With optB88-vdW, we obtain for rhombohedral SnSSe (R3m) an average volume per atom of 24.5 Å^3/atom.

With TPSS, we obtain for monoclinic PtNi₅ (P2/m) (under uniaxial strain of +2.25% in the [010] direction) a magnetic moment per atom of 0.61 μ_B/atom.

With GFN1-xTB (tight binding), we obtain for SnSi7C8 (Pm) an average volume per atom of 11.5 Å^3/atom.

Measurements on CdS (P63mc) find a = 4.135, c = 6.712 Å (298 K, powder X-ray diffraction) and a density of 4.82 g/cm³ (hexagonal, 298 K). With GGA-PBE, we obtain for wurtzite CdS a length of lattice vector a of 4.203 Å, a unit-cell edge length c of 6.840 Å, a mass density of 4.584 g/cc, an avg. NN distance rNN of 2.569 Å, a shortest bond length from S to its first coordination sphere of 2.569 Å and a largest S–ligand distance in the first coordination shell of 2.576 Å.

Calculations on trigonal Cd₂HgSe₃ (P3m1) with r²SCAN yield a Hill-averaged shear modulus GH of 14.68 GPa, an isotropic Young's modulus in the Voigt–Reuss–Hill (VRH) scheme of 40.20 GPa, an elastic stiffness c11 of 76.05 GPa, an elastic stiffness c12 of 41.44 GPa and an elastic stiffness c13 of 36.32 GPa.

With MACE-MPA-0 (machine-learned potential), we obtain for monoclinic In₃Na₅O₄ (Cm) a formation energy from the elements of -1.03 eV/atom.

With GGA-PBEsol, we obtain for PtHgIn (P3m1) (-3.6% biaxial strain in the (0001) plane, other dimensions held) a N(E) within ~0.2 eV of EF of 0.381 states/eV per atom, a strain-induced change in total energy of 45.37 meV per atom and a direction-averaged in-plane stress σip (positive for tension) of -9.998 GPa.

With PBE+D3(BJ), we obtain for trigonal CaH₂O₂ (P3̄m1) ((0001) plane strained biaxially by +0.75%) a lattice strain Δd/d0 of the (0001) planes of -0.414 %.

Calculations on monoclinic IrPt₃Al₄ (Pm) with GGA-PBEsol yield a formation energy from the elements of -0.84 eV/atom.

With GGA-PBE, we obtain for monoclinic SiGe (Cm) a length of lattice vector a of 20.57 Å, a lattice parameter b of 3.965 Å, a unit-cell edge length c of 6.856 Å, a mass density of 3.805 g/cc, an avg. NN distance rNN of 2.406 Å and a β (conventional cell) of 109.4 °.

Calculations on tetragonal SrTiO3 (I4/mcm) (-3% biaxial strain in the (001) plane) with AM05+U yield a strain-induced change in total energy of 23.32 meV per atom and a direction-averaged in-plane stress σip (positive for tension) of -10.39 GPa.

Calculations on Ag5InPO6 (P312) with MACE-MPA-0 (machine-learned potential) yield a bulk modulus B0 of 131 GPa.

With PET-OMat-S (machine-learned potential), we obtain for trigonal PtPb₄C₄Sn (P3m1) (remark: without LO-TO splitting) a maximum zone-center phonon frequency (no LO-TO splitting) of 527 1/cm.

With revPBE, we obtain for monoclinic Al₂TaNbS₈ (C2) a conduction-band effective mass of 0.78 m₀.

With DFT-LDA, we obtain for cubic SrNbO₃ ((001) plane strained biaxially by -1%) a N(E) within ~0.2 eV of EF of 0.242 states/eV per atom.

Calculations on orthorhombic TaZrCN (Pmm2) (at 4 GPa) with GGA-PBE yield a N(E) within ~0.2 eV of EF of 0.768 states/eV per atom and a Fermi-surface average of vF of 3.055 10⁵ m/s.

With PET-MAD-S 1.6 (machine-learned potential), we obtain for rhombohedral Pb₂Sn₂S₃Se (R3m) (+1.8% shear deformation between [0001] and [11̄00]) a strain-induced change in total energy of 0.719 meV per atom and a stress in shear of 0.651 GPa.

In experiments on NaBr (Fm-3m), the band gap is 7.5 eV (NaCl structure). With PBEsol+D3(BJ), we obtain for rock salt NaBr a calculated minimum direct band gap of 4.033 eV.

Calculations on GaAl3As4 (P-3m1) (-3.6% biaxial strain in the (11-20) plane, other dimensions held) with GGA-PBEsol yield a N(E) within ~0.2 eV of EF of 0.251 states/eV per atom, a strain-induced change in total energy of 32.46 meV per atom and a direction-averaged in-plane stress σip (positive for tension) of -8.553 GPa.

With r²SCAN, we obtain for tetragonal SrMnAsBi (I4/mmm) a magnetic moment per atom of 0.00 μ_B/atom.

Calculations on hexagonal Mn₃Pt (P6₃/mmc) (under uniaxial strain of +3% in the [11̄00] direction) with PET-OMat-S (machine-learned potential) yield a strain-induced change in total energy of 6.296 meV per atom and a σ_uniaxial (tensile > 0) of 6.110 GPa.

In experiments on unstrained BaTiO3 (P4mm), the highest zone-centre phonon is 519 cm⁻¹ (polycrystal, Raman). Calculations on tetragonal BaTiO₃ ((100) plane strained biaxially by -3%) with GGA-PBEsol (remark: without LO-TO splitting) yield a maximum zone-center phonon frequency (no LO-TO splitting) of 518 1/cm.

Calculations on Lu2NAs (P3m1) with SevenNet-l3i5 (machine-learned potential) (remark: doubtful: it relaxed to a cell whose proportions differ from the given one's by over 8%; without LO-TO splitting) yield a maximum zone-center phonon frequency (no LO-TO splitting) of 476 1/cm.

With GGA-PBE, we obtain for a sheet of WS2 (+2% biaxial strain in its plane) a conduction band minimum below the vacuum level of 4.23 eV.